Simulation summary

[DFT-r2SCAN] GaRhLi₂ (F4̄3m): energy of formation = -0.49 eV per atom
[r2SCAN+rVV10] LaAgSiS4 (Ama2): theoretical least direct gap = 1.95 eV [measured: band gap = 2.62 eV (powder, diffuse reflectance)]
[the Bethe-Salpeter equation for an X-ray absorption spectrum (on r2SCAN's bands)] AlLiCs₂Cl₆ (Fm3̄m): cross-section at the first peak of the Li K edge by the Bethe-Salpeter equation = 18.9 Mb
[r2SCAN+U] CrLi₅F₇ (P1): density = 2.91 g/cm³, energy above competing phases = 63 meV/atom
[r2SCAN, for one domain at 0 K] Li3BiBr6 (R3): size of the longitudinal piezoelectric coefficient d along c = 2.0 pC/N
[r2SCAN+rVV10] Au₃AgRb₄ (Im3̄m): net moment = 0.00 μB per atom
[DFT-r2SCAN] SnCdLi₂S₄ (I4̄2m): largest coupling of a longitudinal thickness vibration = 1.3 %, largest longitudinal piezoelectric strain coefficient = 5.2 pC/N, largest longitudinal piezoelectric stress coefficient = 0.26 C/m², largest longitudinal piezoelectric voltage coefficient = 74.0 mV m/N, hydrostatic piezoelectric coefficient = 0.0 pC/N, largest piezoelectric shear coefficient = 10.3 pC/N
[r2SCAN+rVV10] ordered TlI₀.₅Br₀.₅ (Cmcm): hole mass in the heaviest direction = 8.23 mₑ, holes' distance to the next band at their edge = 0.22 eV, electrons' least distance to the next band, among the states near their edge = 0.19 eV, holes' least distance to the next band, among the states near their edge = 0.00 eV, mean hole mass within the layers = 0.32 mₑ
[Boltzmann equation in PET-OMAD, on a structure that the potential relaxed and DFT didn't] HfCs₂As₂ (Ibam), temperature: 300: share of the lattice thermal conductivity that is tunnelling between modes at 300 K by the Boltzmann equation in a learned potential = 15 %, share of the heat-carrying phonons' scattering that is by four-phonon collisions at 300 K by the Boltzmann equation in a learned potential = 20 %, free path beyond which half of the heat is carried at 300 K by the Boltzmann equation in a learned potential = 4.7 nm
[DFT-HSE06] CuNaO (Cmme): theoretical band gap = 2.44 eV
[r2SCAN+rVV10] Th₂AsN₂ (P3̄m1): energy of formation = -1.72 eV per atom
[DFT-HSE06] RbAsF₇B (R3): theoretical band gap = 8.07 eV